When MnPd4Pt (C2/m) (+3% isotropic strain within the (001) plane) is calculated with r2SCAN, the magnetic moment per atom is 0.00 Bohr magnetons per atom.
We ran GW (G0W0@r2SCAN) on C10H10Br2CdN6O2 (P-1) and found that its calculated min. direct gap is 4.837 eV.
When FePd7 (Fm-3m) is calculated with LDA, the frequency of the lowest Γ-point optical mode (negative values denote imaginary frequencies) is 74.27 cm⁻¹.
When ScFeO3 (R-3c) is calculated with PBEsol (remark: doubtful), the reflectance R at λ = 589 nm is 23.23 %, the refractive index at 589 nm is 2.007, the 589 nm extinction coefficient is 1.190, the refractive index at 193 nm is 2.192 and the 193 nm extinction coefficient is 1.559.
We ran PBEsol on LuTaO4 (I4_1/a) (remark: doubtful) and found that its average electron effective mass is 1.95 m_0.
We ran PBEsol on Ba5P2OSe (P4/mmm) and found that its elastic stiffness coefficient c13 is 21.34 GPa, its elastic stiffness coefficient c33 is 80.12 GPa, its elastic stiffness coefficient c44 is 18.53 GPa, its Voigt-Reuss-Hill Poisson ratio ν_VRH is 0.267, its isotropic aggregate V_P is 3.896 km/s and its polycrystalline transverse sound velocity is 2.196 km/s.
When CoNiCuAl2 (P3m1) (under 9 GPa) is calculated with PBEsol, the calculated E_g is 0.00 eV.
When Pb3Sb2O8 (C2/m) (+1.5% isotropic strain within the (001) plane) is calculated with LDA, the average electron effective mass is 0.36 m_0.
We ran PBEsol on UNi2B2C (I4/mmm) and found that its volume per atom is 10.4 Å³ per atom.
When InMn2Rh3 (P4/mmm) (ε = +1.6% along [001], all other strain components zero) is calculated with LDA (VWN), the magnetic moment per atom is 1.37 Bohr magnetons per atom.
When LaPtPb2Si (I4mm) (ε_[110] = -2.4%, uniaxial) is calculated with OFR2, the calculated E_g is 0.00 eV.
When In2HfBr5I (I4mm) is calculated with TASK, the average electron effective mass is 1.20 m_0.
We ran r2SCAN on Sc2CoSn (P4/mmm) (remark: doubtful: it relaxed to a cell whose proportions differ from the given one's by over 8%) and found that its ΔH_f is -0.50 eV/atom.
We ran PBEsol+SOC on Mn2C (I4/mcm) and found that its magnetic moment per atom is 0.19 Bohr magnetons per atom.
When KCdCO3F (P-6m2) (under 3 GPa) is calculated with PBEsol, the volume per atom is 13.4 Å³ per atom. Experimentally, KCdCO3F (P-6m2) at ambient pressure has a volume of 14.44 Å³/atom (293 K, diffraction).
We ran PBEsol on Zr2CrAg (P4/mmm) and found that its volume per atom is 17.9 Å³ per atom.
When Ga2TeSe (Ima2) is calculated with r2SCAN, the calculated E_g is 0.43 eV. In experiments on GaTe0.5Se0.5 (alloy, monoclinic, C2/m), the band gap is 1.8 eV (nanostructure, photoluminescence).
When ScOCl (Pmmn) is calculated with GLLB-SC, the hole effective mass m_h* harmonically averaged over directions is 1.068 m_0.
When PbO2 (Pnma) (-0.75% isotropic strain within the (010) plane) is calculated with PBEsol, the strain energy is 1.041 meV atom⁻¹ and the avg. in-plane stress (+ = tension) is -1.347 GPa.
When CeNiCd (P-62m) is calculated with SevenNet-l3i5 (machine-learned potential), the ΔH_f is -0.31 eV/atom.
We ran r2SCAN on Pt2Ni2Ru3Rh (I4mm) and found that its density of states N(E) averaged over approximately E_F ± 0.2 eV is 1.190 states/eV per atom.
We ran HSE06 on Ag4Y3SbO4S4 (I4mm) (same cell size and shape as Ag4Bi3SbO4S4) and found that its calculated min. direct gap is 2.498 eV.
When RbK2Cu3Bi2 (R-3m) is calculated with DD-PBE0+SOC, the calculated E_g is 1.57 eV.
When Zr7TaSi8 (Cm) is calculated with TM, the density of states N(E) averaged over approximately E_F ± 0.4 eV is 0.348 states/eV per atom.